NH4Li2Be2F7 (Pnma): theory against experiment

### Volume
| source | value | notes |
|---|---|---|
| lab | 9.50 Å³/atom | 293 K, diffraction |
| lab | 9.55 Å³/atom | diffraction |
| r2SCAN+rVV10 | 8.87 Å³/atom | calculated |
| r²SCAN | 9.12 Å³/atom | calculated |